At the PBE level, Mg2HgIn2Pb (space group #6) (-3% isotropic strain within the (010) plane) shows a density of states within about 0.4 eV of the Fermi level of 0.403 states/eV per atom.
At the WC level, T2-V5B2Si (under uniaxial strain of -1.2% in the [100] direction) shows a density of states within about 0.4 eV of the Fermi level of 0.470 states/eV per atom.
According to PBEsol, cobalt metal (Co) (space group #225) (AFM, alternating (001) planes) has a density of states within about 0.4 eV of the Fermi level of 2.172 states/eV per atom and a largest spin moment on one atom of 0.000 μB. In experiments on Co (cubic close-packed (fcc), nanocrystalline, Fm-3m), the ordered moment is 1.8 μB (film, 21.6 nm, for Co, 300 K, SQUID magnetometry).
According to PBEsol, PdSi (space group Pnma) (on the lattice of NiSi) has a density of states within about 0.4 eV of the Fermi level of 0.201 states/eV per atom.
According to PBE+U, BaSrNiAsO6 (space group #129) (remark: doubtful) has a density of states within about 0.4 eV of the Fermi level of 0.232 states/eV per atom.
At the PBE level, CoWP (space group Pnma) (remark: doubtful: the average over energy may be far from the value at the Fermi level itself, and can even change the other way) shows a density of states within about 0.4 eV of the Fermi level of 0.614 states/eV per atom.
At the TPSS level, WTi3O8 (space group #10) (at 7.5 gigapascals) shows a density of states within about 0.4 eV of the Fermi level of 0.377 states/eV per atom.
According to PBEsol, PdIrSi2 (space group Pmm2) (on the lattice of PdNiSi2) (remark: doubtful: the average over energy may be far from the value at the Fermi level itself, and can even change the other way) has a density of states within about 0.4 eV of the Fermi level of 0.344 states/eV per atom.
At the PBEsol level, HfZr2TiSi8 (space group #8) shows a density of states within about 0.4 eV of the Fermi level of 0.258 states/eV per atom.
According to PBE, Co3Pd (space group P-3m1) has a density of states within about 0.4 eV of the Fermi level of 1.024 states/eV per atom, a spin polarisation near the Fermi level of -59.16 % and a largest spin moment on one atom of 1.973 μB.
At the PBE level, Co2IrNiAs2 (space group #189) ((0001) in-plane biaxial strain of +2%, no out-of-plane cell relaxation) shows a density of states within about 0.4 eV of the Fermi level of 0.911 states/eV per atom, a spin polarisation near the Fermi level of -48.66 %, a largest spin moment on one atom of 0.609 μB, an energy relative to the unstrained cell of 12.98 meV/atom and a mean in-plane stress, positive in tension of 7.626 GPa.
At the PBE level, TiTaC2 (space group #227) shows a density of states within about 0.4 eV of the Fermi level of 0.291 states/eV per atom.
According to PBEsol, Hf4Co7Ge6 (space group #229) (+2.4% isotropic strain within the (110) plane) (remark: doubtful: the average over energy may be far from the value at the Fermi level itself, and can even change the other way) has a density of states within about 0.4 eV of the Fermi level of 0.482 states/eV per atom.
At the PW91 level, Bi2Se (space group #164) (+2.4% isotropic strain within the (10-10) plane) shows a density of states within about 0.4 eV of the Fermi level of 0.418 states/eV per atom.
According to r2SCAN, ReSnS2Te2 (space group #44) (+1% isotropic strain within the (100) plane) has a density of states within about 0.4 eV of the Fermi level of 0.349 states/eV per atom, an energy relative to the unstrained cell of 0.672 meV/atom and a mean in-plane stress, positive in tension of 0.504 GPa.
According to PBEsol, TiMo2Ni9 (space group #160) has a density of states within about 0.4 eV of the Fermi level of 0.874 states/eV per atom.